Calculated properties

formula; space group; system; method; remark; net magnetic moment [μB/atom]; lab value
Cu3V; Pm-3m; at the lattice parameters of VIr3; PBEsol; -; 0.77; -
CrN3Sc2; I4/mmm; at the lattice parameters of Sc2TiN3; HSE06; -; 0.50; -
AsO6SnV; P312; -; r2SCAN; not the ground state; 0.22; -
MnZn3Se4; P-43m; -; LDA; -; 0.62; -
MoMn2Al; Fm-3m; -; MS2; doubtful; 1.30; -
Heusler MnCo2Si; Fm-3m; +4.5% biaxial strain in the (110) plane; r²SCAN+SOC; -; 1.26; unstrained MnCo2Si (L2_1 Heusler, Fm-3m): saturation moment per atom = 1.242 μB (5 K, SQUID magnetometry)
AgAl2Co2; C2/m; -; PBEsol+SOC; -; 0.49; -
C2FeN2S2; C2/m; -; HISS; not the ground state; 0.57; -
Al4Fe5Si; P4/mmm; (110) plane strained biaxially by +3%, remaining dimensions unchanged; PBEsol; -; 0.26; -
As2Fe2O7; C2/m; -; PBEsol+SOC; -; 0.73; -
Fe7Ga; I4/mmm; -1.5% (110) biaxial strain; HSE06; -; 2.52; -
MnPbSc; P63/mmc; -; PBEsol; -; 0.88; -
Fe2ILiO6; R3; -; PBEsol+SOC; -; 0.00; -
vanadium ditelluride (VTe2); P-3m1; [1-100]–[0001] shear strain: +2.4%; r²SCAN+SOC; doubtful: the cells may be in different spin or electronic states, so their differences needn't come from the stated change; 0.44; -
F4Rb2V; I4/mmm; +1% (001) biaxial strain; r²SCAN+D3(BJ); -; 0.00; -
Au4Mn; I4/m; -; HSE06; -; 0.90; saturation moment per atom = 0.83 μB (Ni4Mo type, 0 K, ordered state)